Task: estimate the vdW-DF2 result for CNTiV (R3m) (at 7.5 GPa).
Answer: computed E_gap 0.0 eV

Q: What does WC give for NaCl-type LaSe?
A: The density of states N(E) averaged over approximately EF ± 0.4 eV is 0.549 states/eV per atom.

Q: What does GFN1-xTB (tight binding) give for Pb3SnSeTe3 (P4/mmm) (+3% biaxial strain in the (001) plane)?
A: The average volume per atom is 30 Å3/atom.

Q: What does DFT (r2SCAN) give for LiZnPO4 (I-4) (+1% uniaxial strain along [100])?
A: The static dielectric constant κ is 6.

Task: estimate the DFT (r2SCAN) result for Cu2LaP2Sr (P-3m1).
Answer: computed E_gap 0.0 eV

Task: estimate the HSE06+D3(BJ) result for HfS4Se2Sn2 (Cm) (biaxially strained by -1.2% in the (001) plane).
Answer: computed E_gap 1.1 eV

Q: What does DFT (r2SCAN) give for WTiMo2C4 (Pmm2)?
A: The average volume per atom is 10 Å3/atom.

Q: What does PET-MAD-S 1.6 (machine-learned potential) give for IrCu3 (Pmm2)?
A: The formation enthalpy is 0.1 eV/atom.

Task: estimate the DFT (PBEsol) result for Ga2SbS4 (I4/m).
Answer: formation enthalpy -0.4 eV/atom

Task: estimate the DFT (PBEsol) result for Ruddlesden-Popper Sr2TiO4 (I4/mmm) (+1.5% biaxial strain in the (110) plane).
Answer: lowest Γ-point phonon frequency excluding acoustic modes (imaginary reported as negative) 98.97 1/cm, lattice thermal conductivity (κxx + κyy + κzz)/3 at room temperature 4.468 W m⁻¹ K⁻¹, basal-plane (⊥ c) lattice thermal conductivity at room temperature 5.046 W m⁻¹ K⁻¹, c-axis component of the lattice thermal conductivity tensor at room temperature 3.312 W m⁻¹ K⁻¹ and isotopically pure lattice thermal conductivity κ_pure at room temperature, averaged over x, y and z 4.480 W m⁻¹ K⁻¹
When Sr2TiO4 (I4/mmm) is measured, the thermal conductivity is 2.9 W/(m K) (film, 200 nm, along c, 295 K, time-domain thermoreflectance).

Task: estimate the PET-OMat-S (machine-learned potential) result for CoCu7 (Fm-3m) (remark: not the ground state; without LO-TO splitting).
Answer: highest Γ-point phonon frequency 260 1/cm

Task: estimate the DFT (PBEsol) result for O4WZr (Pc) (remark: without LO-TO splitting).
Answer: highest Γ-point phonon frequency 694 1/cm